Ni in Fm-3m / BLYP / density of states within about 0.2 eV of the Fermi level 1.730 states/eV per atom / mean Fermi velocity 2.756 10⁵ m/s / spin polarisation near the Fermi level -80.40 % / largest spin moment on one atom 0.633 μB [experimental value: ordered moment 0.62 μB (for Ni, neutron scattering)]
Zr2HfCN2 in P-3m1 / WC / density of states within about 0.2 eV of the Fermi level 0.289 states/eV per atom
ordered Si0.5Sn0.5 in R3m, -1.5% biaxial strain in the (0001) plane / DFT (PBE) / density of states within about 0.2 eV of the Fermi level 0.121 states/eV per atom / mean in-plane stress, positive in tension -1.721 GPa